Simulation summary

ZrAg2Cl6 (space group P-31m) / r2SCAN+rVV10 / volume 24 Å³ per atom
TaPbS2 (space group P63/mmc) / r2SCAN meta-GGA / volume 22 Å³ per atom
Hg4Hf4C3 (space group R-3m) / r2SCAN meta-GGA / volume 17 Å³ per atom
YPdAl2 (space group Cmcm) / r2SCAN meta-GGA / volume 19 Å³ per atom
ThAuSi (space group P-6m2) / r2SCAN+rVV10 / volume 22 Å³ per atom [expt.: volume = 21.81 Å³/atom (diffraction)]
rock-salt niobium monocarbide (space group Fm-3m) / r2SCAN meta-GGA / volume 11 Å³ per atom [expt.: volume = 11.16 Å³/atom (diffraction)]
OsThSi3 (space group I4mm) / r2SCAN meta-GGA / volume 18 Å³ per atom
Cu2RbSi (space group Cmmm) / r2SCAN+rVV10 / volume 23 Å³ per atom
RaRb2H4 (space group I-42d) / GGA-PBEsol / volume 21 Å³ per atom
ZrMgSi (space group P4/nmm) / r2SCAN+rVV10 / volume 18 Å³ per atom
cubic rubidium antimonide / r2SCAN+rVV10 / volume 42 Å³ per atom
PbKF3 (space group R3c) / r2SCAN meta-GGA / volume 19 Å³ per atom